Compound  Space group  System  Theory  Result  experiment
C10H9NO2  P21  at 2 GPa  HSE06+D3(BJ)  computed smallest valence-to-conduction band gap at the same k-point 3.921 eV  -
Al2O7Ti2  Fd-3m  -  HSE  computed smallest valence-to-conduction band gap at the same k-point 2.095 eV  -
chalcopyrite-type zinc silicon phosphide  -  -  r²SCAN  computed smallest valence-to-conduction band gap at the same k-point 1.567 eV  smallest direct gap 3.03 eV (80 K, thermoreflection)
Ba2Lu2O5  Ima2  biaxial ε∥ = +1.5%, (100) plane  HSE  computed smallest valence-to-conduction band gap at the same k-point 3.903 eV  -
C10H12O8  P-1  at 2 GPa  r2SCAN50  computed smallest valence-to-conduction band gap at the same k-point 7.780 eV  -
Sr2AgO2I  R-3m  -  GGA-PBEsol  computed smallest valence-to-conduction band gap at the same k-point 2.811 eV  -
CsNaBr2  P4/nmm  -  HSE12s  computed smallest valence-to-conduction band gap at the same k-point 5.295 eV  -
BaIn2O6Sn  R-3  in the SrIn2SnO6 lattice  HSE  computed smallest valence-to-conduction band gap at the same k-point 4.264 eV  -
Cu3InSe4Sr  Ama2  in the SrCu3InS4 lattice  HSE  computed smallest valence-to-conduction band gap at the same k-point 2.051 eV  -
Be3Mg3SeTe5  P3m1  -  HSEsol  computed smallest valence-to-conduction band gap at the same k-point 2.746 eV; hole effective mass (harmonic mean over directions) 0.513 m_0  -
SnSe2  R-3m  +1% uniaxial strain along [11-20]  HSE03  computed smallest valence-to-conduction band gap at the same k-point 1.209 eV  unstrained SnSe2 (P-3m1): smallest direct gap 1.62 eV (optical measurement)
Al3As2P  I-4m2  -  PBE0  computed smallest valence-to-conduction band gap at the same k-point 3.299 eV  -